First-principles data

Compound & Space group & System & Theory & Remark & Result & expt. \\
\hline
CuHfF₆ & P1̄ & - & PET-MAD-S 1.6 (machine-learned potential) & doubtful; without LO-TO splitting & top zone-centre optical mode 624 1/cm & - \\
BaNiOSe & Cmcm & - & PET-OMat-S (machine-learned potential) & - & polycrystalline shear modulus in the Voigt-Reuss-Hill approximation 27.44 GPa; E_Hill 68.89 GPa & - \\
ordered Sn₀.₅Ge₀.₅O₂ & I4̄m2 & [001] axis strained uniaxially by -1.2% & PET-OMAD-S (machine-learned potential) & - & mean atomic volume 12 A^3/atom & - \\
gold & - & P = 16 GPa & GGA-PBEsol & - & mean atomic volume 16 A^3/atom & Au (Fm-3m) at ambient pressure: volume 16.88 Å³/atom (293 K, diffraction) \\
W₂MoO₉ & Cmmm & - & HSE06@PBE & - & calculated E_gap 1.8 eV & - \\
RbGd₂Si₄ & Ima2 & - & PBE+U & - & magnetic moment 2.1 μ_B/atom & - \\
wurtzite magnesium telluride & P6₃mc & P = 1.5 GPa & PBE+SOC & - & calculated E_gap 2.3 eV & MgTe (β, wurtzite, P63mc) at ambient pressure: band gap 3.49 eV (direct) \\
CoNiGe₂ & Pmc2₁ & +0.75% (100) biaxial strain & GGA-PBE & - & maximum distance from Co to its first-shell neighbors 2.890 Å; lattice strain perpendicular to the (100) planes -1.187 % & - \\
TiNbAl₂ & Pmmm & in the unit cell of TiWAl₂ & GGA-PBEsol & without LO-TO splitting & top zone-centre optical mode 348 1/cm & - \\
ThCr2Si2-type BaCo₂As₂ & - & - & GGA-PBE & - & magnetic moment 0.2 μ_B/atom & - \\
ordered AlP₀.₂₅As₀.₇₅ & Amm2 & +2.25% (001) biaxial strain & GFN1-xTB (tight binding) & - & strain energy 5.186 meV/atom; mean biaxial stress (tension positive) 1.654 GPa & - \\
CoNi₁₁O₁₆ & P4̄m2 & - & PBE+U & - & formation energy per atom -1.1 eV/atom & - \\
cubic potassium hexachlorostannate(IV) & Fm3̄m & [111] axis strained uniaxially by -1% & GGA-PBEsol & - & mean atomic volume 27 A^3/atom & unstrained K2SnCl6 (Fm-3m): volume 27.45 Å³/atom (diffraction) \\
rutile hafnia & P4₂/mnm & - & GGA-PBE & - & formation energy per atom -3.4 eV/atom & HfO2 (phase not stated): formation enthalpy -1113 kJ/mol (298 K) \\
Pb₃ZrTi₂O₉ & P4mm & [001] axis strained uniaxially by +1% & LDA & - & conduction-band effective mass 0.77 m0 & - \\
t-tellurium & - & [11̄00] axis strained uniaxially by -1.2% & GGA-PBE & doubtful: the gap is so narrow that the bands may be crossed or inverted & calculated E_gap 0.1 eV & unstrained Te (P3121): band gap 0.32 eV (298 K) \\
wurtzite MgSe & P63mc & - & HSE06 & - & calculated E_gap 3.7 eV & MgSe (zincblende, F-43m): band gap 4.0 eV \\
C40 tungsten disilicide & - & - & WC & - & formation energy per atom -0.3 eV/atom & WSi2 (I4/mmm): formation enthalpy -91.8 kJ/mol \\
Ta2AsP & P-6m2 & +1% uniaxial strain along [11-20] & GGA-PBEsol & - & mean ε_trans -0.264 % & - \\
ilmenite-type manganese metastannate & - & - & GGA-PBE & doubtful: the gap is so narrow that the bands may be crossed or inverted & calculated direct gap Eg,dir 0.124 eV & - \\
Fe2Co4InSi & R-3m & +2% biaxial strain in the (0001) plane & MACE-MPA-0 (machine-learned potential) & - & mean atomic volume 12 A^3/atom & - \\
ordered InP₀.₅Sb₀.₅ & P4̄m2 & +1.2% [100]/[001] shear strain & GGA-PBEsol & - & strain energy 0.407 meV/atom; stress in shear 0.368 GPa & - \\
SrSi2-type barium disilicide & - & - & GGA-PBE & - & polycrystalline shear modulus in the Voigt-Reuss-Hill approximation 34.09 GPa; E_Hill 84.18 GPa; elastic modulus C11 85.34 GPa; elastic modulus C12 36.60 GPa; elastic modulus C44 42.70 GPa; ν (Hill average) 0.234 & - \\
niobium arsenide & P6̄m2 & - & PBE+D3(BJ)-ATM & - & near-Fermi-level density of states (DOS, window half-width ≈ 0.2 eV) 0.193 states/eV per atom; polycrystalline shear modulus in the Voigt-Reuss-Hill approximation 105.4 GPa; E_Hill 262.8 GPa; elastic modulus C11 239.1 GPa; elastic modulus C12 101.7 GPa; elastic modulus C13 141.8 GPa & - \\
Pb3F5I & Cmc21 & +3.6% shear strain between [010] and [100] & r²SCAN & - & calculated E_gap 3.4 eV & - \\
AsGaN₂ & P3m1 & - & MACE-MPA-0 (machine-learned potential) & - & formation energy per atom 0.2 eV/atom & - \\
BiAlO₃ & R3m & - & GGA-PBE & - & length of lattice vector a 5.412 Å; c lattice constant 6.789 Å; calculated density 8.213 g/cm^3; avg. NN distance rNN 1.960 Å; shortest Bi–X distance (X in the first shell) 2.288 Å; maximum distance from Bi to its first-shell neighbors 2.288 Å & BiAlO3 (perovskite, R3c): density 8.201 g/cm³ (from unit-cell volume) \\
Be4I5Br3 & P1 & at 1.5 GPa & r2SCAN+D3(BJ) & doubtful & directional harmonic mean hole mass ⟨1/mh*⟩⁻¹ 1.809 m0 & - \\
Pb2TiFeO6 & P4/mmm & - & GGA-PBEsol & - & elastic modulus C13 121.5 GPa; elastic modulus C33 298.5 GPa; elastic modulus C44 101.0 GPa; largest atomic spin magnetic moment 2.488 μB; ν (Hill average) 0.276; longitudinal wave speed cL in a polycrystal 5.774 km s⁻¹ & - \\
Ta₂W₂C₃N & Fmm2 & - & MACE-MPA-0 (machine-learned potential) & - & polycrystalline shear modulus in the Voigt-Reuss-Hill approximation 164.7 GPa; E_Hill 433.7 GPa; ν (Hill average) 0.317; longitudinal wave speed cL in a polycrystal 6.388 km s⁻¹; polycrystalline transverse sound velocity 3.306 km s⁻¹; θD from the mean sound velocity 499.4 K & - \\
Mg2Co3Cu3C2 & P-4m2 & at 5 GPa & WC & - & near-Fermi-level density of states (DOS, window half-width ≈ 0.2 eV) 0.589 states/eV per atom & - \\
O3-type NaVS₂ & - & - & GGA-PBE & not the ground state & calculated E_gap 0.0 eV & - \\